How well do first-principles methods describe CaAgSb (Pnma)?

Lattice thermal conductivity at 300 K. Calculations give 0.77 W/(m K) with Boltzmann equation in PET-MAD, on a structure that the potential relaxed and DFT didn't, by the Boltzmann equation in a learned potential and 0.6 W/(m K) with r2SCAN. In the lab it is 0.59 W/(m K) (thermal conductivity, polycrystal, 98% dense, 300 K, less the electrons' part, laser flash with Dulong-Petit heat capacity).

Volume. Calculations give 25.16 Å³/atom with HSE06, 24.62 Å³/atom with r²SCAN+D4+SOC, 25.5 Å³/atom with SevenNet-l3i5 (machine-learned potential), 24.55 Å³/atom with r²SCAN+rVV10, 25.01 Å³/atom with PET-MAD-S 1.6 (machine-learned potential), 23.95 Å³/atom with PBEsol, 23.1 Å³/atom with LDA, 24.53 Å³/atom with r²SCAN+D3(BJ)-ATM, 24.17 Å³/atom with PBEsol0, 24.97 Å³/atom with r2SCAN, 25.34 Å³/atom with PBE, 23.97 Å³/atom with PET-OMAD-S (machine-learned potential) and 25.04 Å³/atom with optB88-vdW. Measurements give 24.75 Å³/atom (diffraction).